DFT results

| crystal | space group | system | method | result | measured |
|---|---|---|---|---|---|
| AuCuSn2 | Imm2 | (010) surface, 15.7 Å film | BLYP | average DOS within approximately ±0.2 eV of the Fermi level 0.443 states/eV per atom | - |
| Si3C2Ge | P21 | Bi_Ge defect, 1 of 4 replaced | r2SCAN+SOC | average DOS within approximately ±0.4 eV of the Fermi level 0.122 states/eV per atom | - |
| ScSbSe2Te | R3m | - | MACE-MPA-0+D3(BJ) (machine-learned potential) | lowest zone-centre optic mode frequency (negative when imaginary) 58.56 cm^-1 | - |
| GeSi5N8 | Pm | neutral Ge_i defect, 28-site supercell | GGA-PBE | theoretical widest gap in the density of states around EF 2.869 eV; theoretical HOMO-LUMO gap 0.167 eV | - |
| Sn2SSe3 | P21/m | sheet, 3-layer-thick film | rev-vdW-DF2 | hole conductivity effective mass (directional harmonic mean) 0.391 m_e | - |
| rutile TiO2 | P42/mnm | (100) slab, t_film = 9.3 Å | LDA | IP 8.0 eV | TiO2 (P42/mnm): ionisation energy = 8 eV ((110) face) |
| Au2O | Pn-3m | - | r²SCAN | a 4.732 Å | - |
| NaAg3I4 | P-43m | - | PET-OMat-S (machine-learned potential) | B0 21 GPa | - |